LiAlBr4 (space group Cmmm) by PBE+D3(BJ) → m_e* 0.33 m_e
TiW2 (space group Cmmm), +0.75% biaxial strain in the (001) plane by EAM (force field) → V/N 16.6 Å^3/atom
BaPbHf2O6 (space group P4/mmm) by PBEsol → bulk modulus 177 GPa
ZrSn3S8 (space group R-3m), uniaxially strained by +1.6% along [0001] by r2SCAN+D3(BJ)-ATM → m_e* 0.45 m_e
PtPdSe2S2 (space group P2_1/c), +1.6% (001) biaxial strain by LDA → hole eff. mass (directional harmonic avg.) 0.712 m_e
SnSi7C8 (space group R3m), +2% uniaxial strain along [11-20], other dimensions held by PBEsol+D3(BJ) (remark: doubtful: the gap is so narrow that the bands may be crossed or inverted) → calculated smallest direct gap 2.017 eV
Pb2BiTaO6 (space group I4/m) by SevenNet-l3i5 (machine-learned potential) → V/N 15.4 Å^3/atom
WSSe (space group Pm), -3.6% (001) biaxial strain by GW (G₀W₀@PBE) → calculated band gap 1.30 eV; vs experiment: WSSe (P3m1): optical gap 1.89 eV (film, 1 layer, 4 K, reflectance contrast and photoluminescence)
ordered Mg0.5Cd0.5Te (space group P3m1) by PBE → V/N 35.1 Å^3/atom
RhIrO4 (space group Cmmm), +3.38% shear, axes [100] and [001] by RPBE+SOC → average DOS within approximately ±0.2 eV of the Fermi level 0.501 states/eV per atom
Li6PBi (space group P-6m2), -0.75% biaxial strain in the (0001) plane by PBE → V/N 17.8 Å^3/atom
La2PbHfO6 (space group R-3) by LDA → calculated band gap 2.31 eV
In3PAs2 (space group I-4m2) by GFN1-xTB (tight binding) → bulk modulus 57 GPa
Cr3AlB4 (space group Pmmm) by PBEsol → unit-cell parameter a 2.902 angstrom, b-axis lattice constant 2.919 angstrom, lattice constant c 8.039 angstrom, D_calc 5.516 g cm⁻³, mean distance to the closest neighbouring atom 1.948 angstrom, d_min(B–first shell) 1.730 angstrom; vs experiment: a = 2.96, b = 2.98, c = 8.01 Å (diffraction, on the paper's own axes)
HfCoSi (space group F-43m) by PBEsol → D_calc 9.431 g cm⁻³, mean distance to the closest neighbouring atom 2.476 angstrom, unit-cell parameter a 5.718 angstrom, avg. NN distance at the Co site (8 neighbors) 2.476 angstrom
wurtzite GaP (space group P63mc), -1.5% biaxial strain in the (0001) plane, other dimensions held by PBE → mean distance to the closest neighbouring atom 2.356 angstrom, d_min(Ga–first shell) 2.356 angstrom, longest center-to-vertex distance in the Ga coordination polyhedron 2.379 angstrom
AuCu2I3 (space group P3m1), uniaxially strained by +1.2% along [11-20] by PBEsol → V/N 28.7 Å^3/atom
Mg3Zn4O7 (space group Imm2), +2.25% shear, axes [010] and [100] by PBEsol → mean distance to the closest neighbouring atom 1.968 angstrom, d_min(Mg–first shell) 1.962 angstrom, longest center-to-vertex distance in the Mg coordination polyhedron 1.975 angstrom
NaZnAs (space group P4/nmm), +0.75% (001) biaxial strain by r2SCAN → lowest optical-branch frequency at the BZ center (negative for an imaginary mode) 70.69 cm⁻¹
Re3Mn3In2C2 (space group P4mm), ε_biax = +1% in the (110) plane, all other strains zero by SevenNet-l3i5 (machine-learned potential) (remark: not the ground state) → elastic strain energy 3.868 meV atom⁻¹, average in-plane stress (tensile positive) 4.444 GPa
CuBi2InSe5 (space group P3m1) by rVV10 (remark: doubtful: it includes the strain energy of another functional's geometry) → formation energy -0.29 eV atom⁻¹
VAsP (space group Pnma) by PBE → largest local magnetic moment (spin contribution) 0.000 μ_B
rock salt NaBr (space group Fm-3m), -2.4% (001) biaxial strain by PBEsol (remark: without LO-TO splitting) → ω_max(Γ) 165 cm⁻¹; vs experiment: NaBr (Fm-3m): highest zone-centre phonon 135 cm⁻¹ (film, far-infrared transmission)
ordered Mg0.5Zn0.5O (space group R-3m), uniaxially strained by -1% along [1-100] by PBE → V/N 9.9 Å^3/atom